Simulation summary

r2SCAN meta-GGA run on D03 LaMg₃ finished: electron-phonon resistivity at 300 K = 20.2 micro-ohm cm
r2SCAN+rVV10 run on triclinic ordered W₀.₅Mo₀.₅O₃ (P1) finished: static dielectric constant ε0 = 28.1
r2SCAN+rVV10 run on monoclinic LiYCSe (P2₁/c) finished: ΔEf = -1.22 eV per atom
HSE06 hybrid DFT run on anti-Ruddlesden-Popper Ba₄Bi₂O finished: calculated minimum vertical gap between the valence and conduction bands = 1.05 eV
phonons alone in r2SCAN, at 300 K run on cubic Li₃Sn (Fm-3m) finished: electron mean free path λ at 300 K (r2SCAN) = 9.3 nm
r2SCAN+rVV10 run on tetragonal AcAgBi₂ (P4/nmm) finished: minimum plasma frequency over all directions = 1.27 eV, max. eigenvalue of the ωp tensor = 5.60 eV, root-mean-square band velocity at EF = 8.40 10⁵ m/s, resistivity–mean free path product = 24.9 10⁻¹⁶ Ω m², best-axis resistivity scaling figure of merit ρ0 × λ = 17.7 10⁻¹⁶ Ω m², worst-axis ρλ product = 132.4 10⁻¹⁶ Ω m²
HSE06 hybrid DFT run on hexagonal Tl₆ZnS₄ (P6₃mc) finished: calculated minimum vertical gap between the valence and conduction bands = 1.05 eV, calculated SOC-corrected band gap = 0.93 eV
r2SCAN meta-GGA run on tetragonal ThTc₂Si₂ (I4/mmm) finished: energy above the lowest-energy combination of other phases = -1 meV/atom, density of states at the Fermi energy = 0.91 per eV per atom
r2SCAN meta-GGA run on monoclinic IrSb₂ (P2₁/c) finished: volume per atom = 22.5 Å3/atom
r2SCAN+rVV10 run on orthorhombic sodium thiophosphate (Pmn2₁) finished: lowest principal piezoelectric d coefficient (E ∥ polar axis) = -28.3 pC/N, max. piezoelectric shear coefficient d_shear = 60.9 pC/N, highest piezoelectric coupling k² for thickness-shear vibration = 28.0 %
r2SCAN meta-GGA run on triclinic AsPS₃ (P1) finished: optical permittivity ε_opt = 6.11
r2SCAN meta-GGA run on cubic CdZn₂ (Fd-3m) finished: calculated Eg = 0.00 eV
PBE0 run on simmonsite (Na₂LiAlF₆) finished: calculated minimum vertical gap between the valence and conduction bands = 10.55 eV, density ρ = 3.05 g cm⁻³
r2SCAN+rVV10 run on Nb2WSe4Br2 (Cm) finished: ΔEf = -0.91 eV per atom
r2SCAN meta-GGA run on rhombohedral Li₂TaNbO₆ (R3) finished: magnetic moment = 0.00 μB per atom
r2SCAN meta-GGA run on KH (Fm-3m) finished: volume per atom = 22.7 Å3/atom; vs measured: volume 23.15 Å³/atom (diffraction)
r2SCAN meta-GGA run on hexagonal SrTa₄O₁₁ (P6₃22) finished: static dielectric constant ε0 = 39.9
r2SCAN+rVV10 run on AlTeBr (P63mc) finished: density ρ = 4.00 g cm⁻³, energy above the lowest-energy combination of other phases = -19 meV/atom, E_coh = 3.44 eV per atom
DD-r2SCANH run on triclinic Si₂B₃O₄N₃ (P1) finished: energy by which the lowest direct gap exceeds the band gap with the DD-r2SCANH functional = 0.02 eV
r2SCAN meta-GGA run on rhombohedral LaAuAl₄Ge₂ (R-3m) finished: density ρ = 5.87 g cm⁻³, energy above the lowest-energy combination of other phases = -12 meV/atom, E_coh = 4.23 eV per atom, density of states at the Fermi energy = 0.20 per eV per atom
r2SCAN+D4 run on příbramite (copper antimony diselenide) (Pnma) finished: average electron effective mass = 0.49 m_e
rev-vdW-DF2 run on orthorhombic Ba₅Sb₂Te₄F₈ (Fmm2) finished: calculated Eg = 0.47 eV
r2SCAN meta-GGA run on rhombohedral NaSb(BO₃)₂ (R-3c) finished: volume per atom = 10.9 Å3/atom
r2SCAN meta-GGA run on GaGeP (Pmn21) finished: magnetic moment = 0.00 μB per atom
r2SCAN meta-GGA run on hexagonal cesium platinide (P6₃/mmc) finished: static dielectric constant ε0 = 25.9
r2SCAN+rVV10 run on cubic Cs₂CrCl₆ (Fm-3m) (remark: the magnetic order is undecided) finished: maximum local magnetic moment = 1.96 Bohr magnetons, net magnetization = 0.00 T
r2SCAN meta-GGA run on MgSn(BO3)2 (R-3) finished: density ρ = 4.52 g cm⁻³, energy above the lowest-energy combination of other phases = -22 meV/atom, E_coh = 5.96 eV per atom
HSE06 hybrid DFT run on Ag2SrSiSe4 (I222) finished: calculated minimum vertical gap between the valence and conduction bands = 1.35 eV
r2SCAN+rVV10 run on InI2F (P63/mmc) finished: volume per atom = 30.9 Å3/atom
r2SCAN meta-GGA run on tetragonal CaZnAs₄ (I4₁/a) finished: volume per atom = 24.5 Å3/atom
r2SCAN+rVV10 run on tetragonal KSrAs (P4/nmm) finished: ΔEf = -0.92 eV per atom
r2SCAN meta-GGA run on Zr13Rh7 (P3m1) finished: volume per atom = 20.2 Å3/atom